DFT results

crystal  symmetry  functional  remark  calculated band gap [eV]  measured
K<sub>2</sub>SrMgBi<sub>2</sub>  Pmc2<sub>1</sub>  HSE06  -  0.59  -
RhSbTe  P2<sub>1</sub>3  r²SCAN  -  0.53  -
NaMgI<sub>3</sub>  C2/c  r²SCAN  -  3.92  -
Rb<sub>3</sub>VO<sub>4</sub>  I-42m  HSE06  -  5.11  -
WSeS  R3m  PBE  -  1.51  WSeS (P3m1): optical gap = 1.89 eV (film, 1 layer, 4 K, reflectance contrast and photoluminescence)
RbMgBi  P4/nmm  r2SCAN+rVV10  -  0.85  -
La<sub>2</sub>BrCl<sub>2</sub>  C2/m  HSE06  -  0.75  -
YCo<sub>3</sub>  R-3m  r²SCAN  -  0.00  -
Dy<sub>3</sub>ScS<sub>6</sub>  R3  r²SCAN  4f levels left out  2.58  -
CuMo<sub>2</sub>O<sub>7</sub>  P2<sub>1</sub>  r²SCAN  -  0.61  -
BaSb2O6  P-31m  DD-r2SCANH with spin-orbit coupling  -  6.48  -
Na<sub>2</sub>BaO<sub>2</sub>  C2/c  HSE06  -  3.23  -